Computed values

marcasite-type RuSb2 (Pnnm) / revPBE+D3 / atomic volume 20.7 Å³ per atom [experiment: volume = 21.05 Å³/atom (diffraction)]
Ag2KPS4 (I-42m, no. 121) / HSE06 / atomic volume 23.2 Å³ per atom [experiment: volume = 22.56 Å³/atom (diffraction)]
orpiment (diarsenic trisulfide) / r2SCAN+D4 / atomic volume 24.0 Å³ per atom [experiment: volume = 23.14 Å³/atom (diffraction)]
silver tungsten oxide (Pnn2, no. 34) / r2SCAN+D4 / atomic volume 13.3 Å³ per atom
DyNiSb (F-43m, no. 216) / r2SCAN+D3 / atomic volume 20.6 Å³ per atom [experiment: volume = 20.92 Å³/atom (diffraction)]
Sr-åkermanite (Sr2MgSi2O7) (P-421m) / BEEF-vdW / atomic volume 14.4 Å³ per atom [experiment: volume = 13.81 Å³/atom (293 K, diffraction)]
rhombohedral BiFeO3 (R3c) / rVV10 / atomic volume 12.8 Å³ per atom [experiment: volume = 12.46 Å³/atom (298 K, diffraction)]
full-Heusler Co2GaTi / HSEsol / atomic volume 12.2 Å³ per atom [experiment: volume = 12.50 Å³/atom (diffraction)]
chernovite (yttrium arsenate) / vdW-DF-cx / atomic volume 13.1 Å³ per atom [experiment: volume = 12.40 Å³/atom (diffraction)]
caesium metavanadate (Pbcm, no. 57) / revPBE (remark: it relaxed far from the starting structure) / atomic volume 26.7 Å³ per atom [experiment: volume = 19.11 Å³/atom (diffraction)]
AsCNb2 MAX phase / r2SCAN0 / atomic volume 14.1 Å³ per atom
celestine (strontium sulfate) / revTPSS / atomic volume 13.0 Å³ per atom [experiment: volume = 12.83 Å³/atom (diffraction)]
delta-tantalum mononitride / RPBE / atomic volume 10.9 Å³ per atom [experiment: TaN (P6/mmm): volume = 11.28 Å³/atom (diffraction)]
KBOC (R3m, no. 160) / MS2 / atomic volume 13.0 Å³ per atom [experiment: volume = 12.99 Å³/atom (296 K, diffraction)]
lithium nitrate (R-3c, no. 167) / PET-OMat (a learned potential that was trained on PBE), at its own relaxed structure and not DFT's / atomic volume 10.0 Å³ per atom
thallium gallium telluride (I4/mcm, no. 140) / PBE0 / atomic volume 31.7 Å³ per atom [experiment: volume = 30.48 Å³/atom (diffraction)]
rock-salt silver(I) chloride / revPBE+D3 / atomic volume 20.9 Å³ per atom [experiment: volume = 21.33 Å³/atom (diffraction)]
body-centered cubic tantalum metal / r2SCAN+rVV10 / atomic volume 17.9 Å³ per atom [experiment: volume = 18.06 Å³/atom (diffraction)]
AsCu4KS4 (P2_1, no. 4) / RPBE (remark: it relaxed far from the starting structure) / atomic volume 22.3 Å³ per atom [experiment: volume = 19.65 Å³/atom (293 K, diffraction)]
NaV2O4 (C2/c) / HSE06 / atomic volume 11.8 Å³ per atom [experiment: volume = 11.58 Å³/atom (293 K, diffraction)]
CsO12Se2Ta3 (P-3m1, no. 164) / PBE / atomic volume 16.6 Å³ per atom [experiment: volume = 15.47 Å³/atom (293 K, diffraction)]
matlockite-type bismuthyl bromide / HSEsol / atomic volume 21.0 Å³ per atom [experiment: volume = 20.64 Å³/atom (diffraction)]
cubic perovskite KMnF3 (Pm-3m) / r2SCAN+U / atomic volume 14.8 Å³ per atom [experiment: volume = 14.65 Å³/atom (293 K, diffraction)]
orthorhombic perovskite lanthanum gallate / BEEF-vdW / atomic volume 12.4 Å³ per atom [experiment: volume = 11.74 Å³/atom (diffraction)]
osmium digermanide (C2/m, no. 12) / PET-MAD (a learned potential that was trained on r2SCAN), at its own relaxed structure and not DFT's / atomic volume 15.7 Å³ per atom
Pt3Ta (P2_1/m, no. 11) / rev-vdW-DF2 / atomic volume 15.7 Å³ per atom [experiment: volume = 15.35 Å³/atom (diffraction)]
hexagonal GePd2 / r2SCAN / atomic volume 15.2 Å³ per atom
B11Li6O22Rb5 (C2, no. 5) / rVV10 / atomic volume 12.5 Å³ per atom [experiment: volume = 12.34 Å³/atom (153 K, diffraction)]
rock-salt EuS (Fm-3m) / rev-vdW-DF2 / atomic volume 24.3 Å³ per atom [experiment: volume = 26.58 Å³/atom (diffraction)]
Hg3S4Tl2 (C2/c, no. 15) / BLYP (remark: it relaxed far from the starting structure) / atomic volume 38.2 Å³ per atom [experiment: volume = 25.07 Å³/atom (293 K, diffraction)]
Ni3S4 (Fd-3m) / HSEsol / atomic volume 15.1 Å³ per atom [experiment: volume = 16.05 Å³/atom (diffraction)]
URu2Si2 (I4/mmm) / MS2 / atomic volume 16.1 Å³ per atom [experiment: volume = 16.37 Å³/atom (diffraction)]